First-principles data

MnWO4 (P2/c) was studied in BEEF-vdW, where its spin moment at the Mn site equals 4.08 μB. Experimentally, MnWO4 (P2/c) has an ordered moment of 4.5 μB (wolframite, monoclinic P2/c, for Mn, 9 K, neutron diffraction).
Ru₂MnGe (Fm3̄m, #225) was studied in r2SCANh, where its spin moment at the Mn site equals 3.64 μB. Experimentally, it has an ordered moment of 3.8 μB (for Mn, neutron diffraction).
Within LDA, perovskite RbMnF₃ (Pm3̄m, #221) is found to have a spin moment at the Mn site of 4.00 μB.
tetragonal Mn₂Sb (P4/nmm, #129) was studied in vdW-DF2, where its spin moment at the Mn site equals 3.51 μB. Experiment gives it an ordered moment of 3.87 μB (Cu2Sb type, for Mn, M(II) site).
β-MnS was studied in LAK, where its spin moment at the Mn site equals 4.24 μB. Experimentally, it has an ordered moment of 5 μB (β, for Mn, 4.7 K).
Within optB88-vdW, perovskite TbMnO₃ (remark: 4f moments left out) is found to have a spin moment at the Mn site of 3.02 μB. In experiments on it, the ordered moment is 3.9 μB (single crystal, for Mn, 15 K, neutron diffraction).
Na₂MnGe₂Se₆ (I4/mcm, #140) was studied in PBE0, where its spin moment at the Mn site equals 4.43 μB.
Within r2SCAN0, La₄Cu₆MnS₁₀ (P1̄, #2) is found to have a spin moment at the Mn site of 4.50 μB.